DFT-r2SCAN run on CsRb2TcO4 (space group I-42m) (remark: doubtful: the cells may be in different spin or electronic states, so their differences needn't come from the stated change) finished: formation energy = -1.70 eV/atom
SCAN run on TaMnNi5Rh (space group Pmmm) finished: reflectance at 589 nm = 61.99 %, refractive index at 589 nm = 4.743, extinction coefficient at 589 nm = 4.115, refractive index at 193 nm = 1.210, extinction coefficient at 193 nm = 2.207
DFT-HSE06 run on KRuF6 (space group R-3) (remark: doubtful) finished: mean electron effective mass = 5.89 m_e
DFT-PBEsol run on TaRhCu4 (space group F-43m) finished: Poisson's ratio (Hill average) = 0.316, longitudinal speed of sound in a polycrystal = 5.356 km/s, transverse speed of sound in a polycrystal = 2.777 km/s, elastic Debye temperature = 399.5 K
DFT-PBEsol run on AgFe2GaTe4 (space group C2) finished: net magnetic moment = 0.82 μB/atom
DFT-PBEsol run on MgPb3Sn2Te6 (space group P3m1) finished: elastic Debye temperature = 198.6 K
DFT-r2SCAN run on MgCd3Zn2Te6 (space group P3m1) finished: bulk modulus = 42 GPa
RPA@PBEsol run on TiFeNiZn (space group F-43m) (remark: doubtful: it includes the strain energy of another functional's geometry) finished: formation energy = -0.25 eV/atom
MACE-MPA-0 (machine-learned potential) run on BaSbAs (space group P21/m), -0.5% uniaxial strain along [001] finished: volume = 33.2 Å³/atom
DFT-r2SCAN run on CuMoO4-III (space group P-1), +2% biaxial strain in the (001) plane finished: lattice constant a = 4.827 Å, lattice constant b = 4.964 Å, lattice constant c = 5.772 Å, density = 5.450 g/cm³, mean distance to the nearest neighbour = 1.837 Å, shortest distance from Cu to its first shell of neighbours = 1.929 Å; vs measured: CuMoO4 (P-1): a = 4.737, b = 4.872, c = 5.864 Å (crystal structure determination, on the paper's own axes)
MVS run on Pd9CuSn2 (space group P4/mmm) finished: density of states within about 0.4 eV of the Fermi level = 0.710 states/eV per atom
DFT-PBEsol run on SrBa2YTe4 (space group P2/m) finished: elastic Debye temperature = 202.4 K